Calculated properties

LDA run on hexagonal Al₀.₆₇Sc₀.₃₃N (layered, basal planes fixed flat) with 12.5% Ca cation-site occupancy and a compensating N-site vacancy fraction of 4.17%, unstressed, disorder represented by a single Al₂₆Sc₁₆Ca₆N₄₆ quasirandom cell (remark: not checked against measurements) finished: lattice parameter a = 3.479 Å, c-axis length = 4.347 Å
HSE run on wurtzite AlN alloyed with Ga and Gd at 8.33% and 8.33% of the cation sites, respectively, unstressed, disorder represented by a single Al₄₀Ga₄Gd₄N₄₈ quasirandom cell (remark: not checked against measurements) finished: lattice parameter a = 3.173 Å, c-axis length = 5.062 Å
r²SCAN run on Al1 C3 Y3 (Pmma), b is the shortest and c the longest lattice vector (remark: without dispersion, so weakly bound layers or chains may lie too far apart) finished: lattice parameter a = 7.061 Å, b lattice parameter = 3.577 Å, unit cell dimension c = 9.971 Å
GGA-PBEsol run on Mg/Ta co-doped rocksalt AlN with 8.33% Mg and 4.17% Ta on the cation sites, unstressed, disorder represented by a single Al₄₂Mg₄Ta₂N₄₈ quasirandom cell (remark: not checked against measurements) finished: lattice parameter a = 4.092 Å
GGA-PBEsol run on rutile TiO₂, (111) film strained 50% of the way to the lattice of RhO2, space group Imma, the ideal rutile cell's axes a ≤ b (remark: not checked against measurements) finished: lattice parameter a = 4.565 Å, b-axis lattice constant = 4.565 Å, cell length c = 2.954 Å, Vf.u. = 30.77 Å³, maximum absolute deviation of the lattice angles α, β, γ from 90° = 0.9 degrees
r²SCAN run on calcium difluoride (Fm3̄m), structure prototype: CaF2 finished: lattice parameter a = 5.435 Å [experiment: a = 5.45 Å]
LDA run on polar Pca2₁ phase of HfO₂ with 6.25 cat.% Ti, (111) growth plane, -1% biaxial strain, disorder represented by a single quasi-random Hf₃₀Ti₂O₆₄ supercell (remark: not checked against measurements) finished: lattice parameter a = 5.148 Å, b lattice parameter = 4.937 Å, c-axis length = 4.963 Å
LDA run on polar Pca2₁ phase of HfO₂ with 6.25 cat.% Ce, (001) growth plane, +2% biaxial strain, disorder represented by a single quasi-random Hf₃₀Ce₂O₆₄ supercell (remark: not checked against measurements) finished: lattice parameter a = 5.304 Å, b lattice parameter = 5.106 Å, c-axis length = 4.960 Å
r²SCAN run on L21 Ni₂TiGa (remark: the lattice has imaginary phonons at 295 K in one or more functionals) finished: lattice parameter a = 5.832 Å [experiment: a = 5.88 Å (diffraction)]
r²SCAN run on LaAl (Cmcm), axes c < b < a finished: lattice parameter a = 9.472 Å, b lattice parameter = 7.789 Å, unit cell dimension c = 5.766 Å
r2SCAN+rVV10 run on R3c-LiNb₀.₂₅₀Ta₀.₇₅₀O₃, 180° wall on (112̄0), the Y wall, one random arrangement of 220 sites finished: a-axis length of the single-domain crystal = 5.116 Å, single-domain lattice parameter c = 13.782 Å
r²SCAN run on B2 LuIr finished: lattice parameter a = 3.335 Å [experiment: a = 3.33 Å (CsCl type)]
r2SCAN+rVV10 run on zinc blende GaN co-doped with 12.5% Zn and 4.17% Mo on the cation sites, unstressed, disorder represented by a single Ga₄₀Zn₆Mo₂N₄₈ quasirandom cell (remark: not checked against measurements) finished: lattice parameter a = 4.516 Å
r²SCAN run on wurtzite AlN doped with B (16.7% of all cation sites), with the dopants restricted to alternating c-planes, no applied stress or strain, modeled with an Al₄₀B₈N₄₈ cell (remark: not checked against measurements) finished: lattice parameter a = 3.046 Å, c-axis length = 4.835 Å
LDA run on rock-salt phase of GaN containing 12.5 at.% Zn (cation basis) with a compensating N-site vacancy fraction of 4.17%, unstressed, disorder represented by a single Ga₄₂Zn₆N₄₆ quasirandom cell (remark: not checked against measurements) finished: lattice parameter a = 4.214 Å
r²SCAN run on carbon (Fd3̄m), under a sustained equitriaxial tensile stress of 2 GPa finished: lattice parameter a = 3.564 Å [experiment: C (diamond, Fd-3m) at ambient pressure: a = 3.567 Å (298 K, natural specimen, X-ray diffraction)]
LDA run on (Mg, Ta) co-doped layered hexagonal AlN with 25% Mg and 12.5% Ta on the cation sites, layers held flat, pinned to the wurtzite polymorph's (0001) surface mesh, biaxial in-plane strain of +2%, cation disorder from a single Al₃₀Mg₁₂Ta₆N₄₈ SQS (remark: not checked against measurements) finished: lattice parameter a = 3.265 Å, c-axis length = 4.323 Å
r²SCAN run on wurtzite AlN with Ga on 12.5% of the cation sites and Y on 12.5% of the cation sites, stress-free, one quasi-random Al36Ga6Y6N48 cell (remark: not checked against measurements) finished: lattice parameter a = 3.205 Å, c-axis length = 5.097 Å
HSE run on wurtzite AlN alloyed with Zn and Si at 8.33% and 8.33% of the cation sites, respectively, unstressed, disorder represented by a single Al₄₀Zn₄Si₄N₄₈ quasirandom cell (remark: not checked against measurements) finished: lattice parameter a = 3.103 Å, c-axis length = 4.984 Å
LDA run on TiO₂ in the rutile structure with Ge occupying 1 of the Ti sites in 8 formula units, (001)-oriented film under -2% epitaxial strain, C2/m symmetry, axes of the ideal rutile cell, a ≤ b (remark: not checked against measurements) finished: lattice parameter a = 4.442 Å, b-axis lattice constant = 4.442 Å, cell length c = 2.958 Å, Vf.u. = 29.18 Å³, maximum absolute deviation of the lattice angles α, β, γ from 90° = 0.1 degrees
LDA run on Pca2₁ HfO₂ with Ce on 12.5% of cation sites, the dopants filling neighbouring cation planes one after another along b, no applied stress or strain, modeled with a Hf₂₈Ce₄O₆₄ cell finished: lattice parameter a = 5.213 Å, b lattice parameter = 5.036 Å, c-axis length = 5.060 Å
r2SCAN+rVV10 run on gadolinium-doped Ga₀.₇₅Sc₀.₂₅N, rocksalt phase, doping level 4.17% of cation sites, unstressed, disorder represented by a single Ga₃₄Sc₁₂Gd₂N₄₈ quasirandom cell (remark: not checked against measurements) finished: lattice parameter a = 4.331 Å
LDA run on perovskite phase of SrTiO₃, (111) film clamped to the lattice of SrIrO3, space group Cc, pseudocubic axes a ≤ b ≤ c (remark: not checked against measurements) finished: lattice parameter a = 3.869 Å, b-axis lattice constant = 3.871 Å, cell length c = 3.871 Å, Vf.u. = 57.96 Å³, mean octahedron–anion–octahedron bond angle = 170.1 degrees, maximum absolute deviation of the lattice angles α, β, γ from 90° = 0.7 degrees
GGA-PBEsol run on wurtzite-structure Al₀.₇₅Sc₀.₂₅N with 16.7% of its cation sites occupied by Y, (0001) growth plane, 0% biaxial strain, disorder represented by a single quasi-random Al₂₈Sc₁₂Y₈N₄₈ supercell (remark: not checked against measurements) finished: lattice parameter a = 3.358 Å, c-axis length = 5.026 Å